DFT results

We ran DFT (PBE) on VTaSiGe (Pmm2, orthorhombic) (at 16 GPa) and found that its atomic volume is 14.1 Å³ per atom.
We ran SevenNet-0 (machine-learned potential) on Ta2NbN3 (P3, trigonal) (under uniaxial strain of -1.6% in the [11-20] direction) and found that its atomic volume is 11.6 Å³ per atom.
When PZT 50/50 (Pb2ZrTiO6) (P4/mmm, tetragonal) (at 2.5 GPa) is calculated with r2SCAN meta-GGA, the atomic volume is 13.2 Å³ per atom.
When CoPtPd2Si4 (Pm, monoclinic) is calculated with MACE-MPA-0 (machine-learned potential), the atomic volume is 14.1 Å³ per atom.
We ran DFT (PBE) on Hf2N2S (Immm, orthorhombic) and found that its atomic volume is 16.6 Å³ per atom.
We ran AM05 on IrIn (Pm-3m) (+3% biaxial strain in the (001) plane) and found that its atomic volume is 16.7 Å³ per atom.
When PbZnTe2 (R-3m, rhombohedral) (at 2 GPa) is calculated with DFT-LDA, the atomic volume is 26.6 Å³ per atom.
We ran MACE-MPA-0 (machine-learned potential) on Cd3Hg2Te5 (R3m) (+1% biaxial strain in the (100) plane) and found that its atomic volume is 37.3 Å³ per atom.
In the lab, ScS (Fm-3m) shows a volume of 17.23 Å³/atom (diffraction). We ran BLYP on rock-salt scandium monosulfide and found that its atomic volume is 18.8 Å³ per atom.
When Cd2Hg5Se7 (R3m) is calculated with PET-MAD-S 1.6 (machine-learned potential), the atomic volume is 29.5 Å³ per atom.
We ran DFT (PBE) on ZrTiN (Cmmm) and found that its atomic volume is 14.3 Å³ per atom.
We ran CHGNet 0.3.0 (machine-learned potential) on Ti3B2Si (P6_3/mmc, hexagonal) and found that its atomic volume is 13.1 Å³ per atom.
We ran MACE-MPA-0 (machine-learned potential) on PtNiSi (Amm2, orthorhombic) and found that its atomic volume is 13.2 Å³ per atom.
We ran MACE-MPA-0+D3(BJ) (machine-learned potential) on Cu4In3AlO8 (C2/m, monoclinic) and found that its atomic volume is 13.0 Å³ per atom.
We ran AM05 on Cd4TeO7 (F-43m, cubic) and found that its atomic volume is 16.8 Å³ per atom.
We ran MACE-MPA-0 (machine-learned potential) on IrPd2NiGe2 (P-4m2, tetragonal) (under uniaxial strain of +1.2% in the [100] direction) and found that its atomic volume is 15.0 Å³ per atom.